- NaNbO3 (R3m), +0.8% biaxial strain in the (0001) plane: GGA-PBEsol calculated direct band gap 3.265 eV [measured: unstrained NaNbO3 (Pbcm): smallest direct gap 4.45 eV (295 K, spectroscopic ellipsometry)]
- PbSiAsSb (No. 160): HSE06@PBE calculated direct band gap 1.359 eV